Calculated properties

Al$_{2}$TeSe [Ima2, #46] by TM => density of states within about 0.4 eV of the Fermi level 0.090 states/eV per atom
TaCoSi [P4/nmm] by PBEsol => density of states within about 0.4 eV of the Fermi level 0.649 states/eV per atom, energy relative to the F-43m order 534.9 meV/atom
Ti$_{5}$W$_{3}$CN$_{3}$ [Imm2, #44], external pressure of 2 GPa by PBEsol => density of states within about 0.4 eV of the Fermi level 0.602 states/eV per atom
TiMoGe [Pnma] by BLYP => density of states within about 0.4 eV of the Fermi level 0.568 states/eV per atom
ZnV2O4 [I41/amd], +2% biaxial strain in the (100) plane by r²SCAN => density of states within about 0.4 eV of the Fermi level 0.460 states/eV per atom, largest spin moment on one atom 1.763 μB [observed: unstrained ZnV2O4 (I41/amd): ordered moment = 0.65 μB (for V, 1.8 K, neutron powder diffraction)]
CoPd$_{2}$NiGe$_{8}$ [C2, #5] by LDA => density of states within about 0.4 eV of the Fermi level 0.368 states/eV per atom
Cu$_{2}$SiTe$_{3}$ [Cm, #8] by WC => density of states within about 0.4 eV of the Fermi level 0.324 states/eV per atom
Au$_{2}$CoGeS$_{4}$ [Pmn2$_{1}$, #31], spin-restricted by SCAN+rVV10 => density of states within about 0.4 eV of the Fermi level 0.557 states/eV per atom
Zr2WTi2C5 [R-3m], R-3m order with 25% unlike pairs by r²SCAN => density of states within about 0.4 eV of the Fermi level 0.228 states/eV per atom, energy relative to the R-3m order with 0% unlike pairs 6.011 meV/atom
ScNi$_{2}$Si$_{3}$ [I4/mmm, #139], +3% [100] uniaxial strain, lateral dimensions fixed by PBEsol => density of states within about 0.4 eV of the Fermi level 0.494 states/eV per atom, energy relative to the unstrained cell 8.968 meV/atom, uniaxial stress, positive in tension 6.861 GPa
BiSb$_{3}$Te$_{6}$ [C2, #5] by EV93 (remark: doubtful: a label or description may not fit the structure that was computed) => density of states within about 0.4 eV of the Fermi level 0.586 states/eV per atom
Ca3Au2Zn2Sb4 [P-3m1] by SG4 => density of states within about 0.4 eV of the Fermi level 0.137 states/eV per atom
Cd$_{2}$Sn$_{2}$HgTe$_{5}$ [P$\bar{1}$, #2] by PBEsol => density of states within about 0.4 eV of the Fermi level 0.281 states/eV per atom
Sr$_{2}$Mg$_{2}$ZnHg$_{3}$Si$_{4}$ [P1, #1], Cm chemical order, 39% hetero-pairs by r²SCAN => density of states within about 0.4 eV of the Fermi level 0.149 states/eV per atom
V$_{4}$SiSe$_{8}$ [F$\bar{4}$3m, #216] by r²SCAN => density of states within about 0.4 eV of the Fermi level 0.429 states/eV per atom, spin polarisation near the Fermi level 89.00 %, largest spin moment on one atom 1.984 μB
TiCrIrZn [F$\bar{4}$3m, #216], spin-parallel state by AM05 => density of states within about 0.4 eV of the Fermi level 0.427 states/eV per atom, spin polarisation near the Fermi level -58.57 %, largest spin moment on one atom 2.664 μB
Ta$_{3}$HfO$_{8}$ [Cmmm, #65] by r2SCAN-L (remark: doubtful: the cells may differ in a second way, such as a distortion that only some of them made, so their differences needn't come from the stated change) => density of states within about 0.4 eV of the Fermi level 0.925 states/eV per atom
Al3In3P2N3Sb [Pmm2], +0.5% biaxial strain in the (100) plane by MVS => density of states within about 0.4 eV of the Fermi level 0.194 states/eV per atom
Ta$_{3}$O$_{8}$ [Pmma, #51], uniaxial strain ε = +0.75% along [010] by HSEsol => density of states within about 0.4 eV of the Fermi level 0.314 states/eV per atom, energy relative to the unstrained cell 1.503 meV/atom, uniaxial stress, positive in tension 4.717 GPa
TaVSi$_{6}$C$_{8}$ [Pm, #6] by TM => density of states within about 0.4 eV of the Fermi level 0.222 states/eV per atom, spin polarisation near the Fermi level 1.10 %, largest spin moment on one atom 0.558 μB
Mg2GdLi [I4/mmm], on the lattice of Mg2GdAg by HSEsol => density of states within about 0.4 eV of the Fermi level 0.510 states/eV per atom, largest spin moment on one atom 7.492 μB
Ti$_{4}$PtNiAl$_{6}$ [Imm2, #44], biaxially strained by +1% in the (001) plane by PBEsol => density of states within about 0.4 eV of the Fermi level 0.720 states/eV per atom, energy relative to the unstrained cell 2.141 meV/atom, mean in-plane stress, positive in tension 2.142 GPa
MgMnCu4Al2 [P4/mmm] by r²SCAN (remark: not the ground state) => density of states within about 0.4 eV of the Fermi level 0.278 states/eV per atom, largest spin moment on one atom 3.834 μB
C$_{8}$H$_{7}$Cl$_{4}$N$_{2}$O$_{2}$ [P2$_{1}$/m, #11], external pressure of 1.5 GPa by LDA => density of states within about 0.4 eV of the Fermi level 0.039 states/eV per atom